tetragonal Mn2Sb in #129 | r²SCANh | E_f: -0.21 eV atom⁻¹; vs measured: formation enthalpy -27 kJ/mol, or -0.095 eV per atom (give or take 0.015, at 298 K, by direct synthesis calorimetry)
3R-InAgO2 | vdW-DF-cx | a: 3.283 Å | unit cell dimension c: 18.922 Å; vs measured: a = 3.276, c = 18.875 Å (3-layer polytype, powder X-ray diffraction)
AlSb | optB86b-vdW | bulk modulus K: 53 GPa; vs measured: bulk modulus 57.3 GPa (4-coordinated)
monoclinic Cu2O5S in #12 | optB88-vdW | a: 9.376 Å | b-axis lattice constant: 6.373 Å | unit cell dimension c: 7.681 Å | β: 122.16 degrees; vs measured: a = 9.37, b = 6.319, c = 7.639 Å (on the paper's own axes)
tetragonal VDyO4 in #141 | PBEsol | a: 7.108 Å | unit cell dimension c: 6.229 Å; vs measured: a = 7.148, c = 6.308 Å (powder)
orthorhombic SnCsI3 in #62 | B3LYP (remark: it relaxed far from the starting structure) | calculated smallest direct band-gap energy E_g,dir: 2.02 eV
C15 Fe2Zr | rev-vdW-DF2 | V/N: 14.1 Å^3/atom; vs measured: volume 14.83 Å³/atom (diffraction)
chalcopyrite-type ZnGeP2 | r²SCAN0 (remark: without LO-TO splitting) | highest Γ-point phonon frequency: 415 cm^-1; vs measured: highest zone-centre phonon 399 cm⁻¹ (optical phonon spectroscopy)